Calculated properties

cubic boron arsenide, at 3 GPa by PBE (remark: without LO-TO splitting) => ω_max(Γ) 694 cm-1; vs lab value: BAs (zinc blende, F-43m) at ambient pressure: highest zone-centre phonon 698 cm⁻¹ (single crystal, 294 K, Raman spectroscopy)
argutite (germanium dioxide), +3% biaxial strain in the (001) plane, other dimensions held by PBEsol => mean NN distance 1.894 Å, minimum first-shell distance around Ge 1.894 Å, longest Ge bond length in the first coordination shell 1.993 Å
Pt [Fm-3m], +1.2% biaxial strain in the (001) plane by PBEsol => 300 K lattice-scattering resistivity in the basal plane 8.506 uOhm cm, c-axis electron-phonon resistivity at 300 K 8.721 uOhm cm, total EPC strength λ 0.573, conduction-electron mean free path at 300 K 5.614 nm; vs lab value: unstrained Pt (Fm-3m): resistivity 9.81 μΩ cm (273 K, bulk metal), resistivity 10.5 μΩ cm (bulk value), electron–phonon coupling constant 0.6 (empirical, from tunnelling, Tc and specific heat)
ordered Mg0.5Zn0.5O [I-42d] by PBEsol => calculated lowest direct bandgap 1.934 eV; vs lab value: Mg0.5Zn0.5O (alloy, P63mc): band gap 4.5 eV (film)
Ge1 Ti1 Y1 [P4/nmm] by r2SCAN => formation energy from the elements -0.8 eV per atom
wurtzite CdSe [P63mc], -2% biaxial strain in the (0001) plane by r²SCAN+rVV10 => conduction-band effective mass 0.10 m_e; vs lab value: unstrained CdSe (P63mc): electron mass 0.13 m_e (mean value)
γ-molybdenum monocarbide [P-6m2], at 5 GPa by CHGNet 0.3.0 (machine-learned potential) => cell volume per atom 10 Å³ per atom
Li [Fm-3m] by PBEsol => cell volume per atom 20 Å³ per atom; vs lab value: volume 21.35 Å³/atom (diffraction)
WC-type niobium nitride, -2% biaxial strain in the (11-20) plane by PET-OMAD-S (machine-learned potential) => strain energy per atom 17.47 meV atom⁻¹, average of the two in-plane principal stresses (tension taken as positive) -13.28 GPa
B1 Ge1 Li1 O4 [I-4], +1.6% biaxial strain in the (001) plane by WC (remark: doubtful) => harmonic average of the effective mass of holes over crystal directions 4.149 m_e
lithium zinc phosphide [F-43m], -1.5% uniaxial strain along [001], other dimensions held by PBEsol => strain energy per atom 1.665 meV atom⁻¹, uniaxial stress (tension positive) -2.094 GPa
Be2 Mg1 N2 [P-3m1], at 3 GPa by PBEsol (remark: without LO-TO splitting) => ω_max(Γ) 805 cm-1
ordered CdS0.5Se0.5 [P-6m2] by MACE-MPA-0 (machine-learned potential) => formation energy from the elements -0.5 eV per atom
zinc-blende InP [F-43m], +2.4% uniaxial strain along [111], other dimensions held by PBEsol => harmonic average of the effective mass of holes over crystal directions 0.086 m_e, strain energy per atom 5.525 meV atom⁻¹, uniaxial stress (tension positive) 2.863 GPa; vs lab value: unstrained InP (F-43m): hole mass 0.56 m_e (300 K)
As2 B3 Sb1 [P3m1] by r2SCAN => cell volume per atom 15 Å³ per atom
Cu2 O3 Si1 [Cmc2_1] by HSE06 => calculated lowest direct bandgap 3.220 eV
Au1 In1 Pd2 Sn1 [P3m1] by r2SCAN => cell volume per atom 19 Å³ per atom
CrB-type niobium monoboride by PBEsol => cell volume per atom 11 Å³ per atom; vs lab value: volume 11.39 Å³/atom (diffraction)
Al2 Ni1 Ru1 [P4/mmm] by PBE => formation energy from the elements -0.7 eV per atom
C1 N1 Nb1 Ti1 [R3m] by r2SCAN => (ρλ)_ab 7.182 10⁻¹⁶ Ω m², product of resistivity and electron mean free path along the c direction 13.64 10⁻¹⁶ Ω m²
antifluorite sodium selenide [Fm-3m], +0.5% biaxial strain in the (111) plane by PBE+D3(BJ) => calculated lowest direct bandgap 2.160 eV
IrPt [P4/mmm] by LDA => calculated E_gap 0.0 eV
beryllium [P6_3/mmc], at 10 GPa by r2SCAN => product of resistivity and electron mean free path along the c direction 25.04 10⁻¹⁶ Ω m²
ilmenite-type magnesium metagermanate, at 4 GPa by HSE06@PBE => calculated E_gap 6.0 eV; vs lab value: MgGeO3 (Pbca) at ambient pressure: optical gap 5.68 eV (polycrystal, 295 K, diffuse reflectance)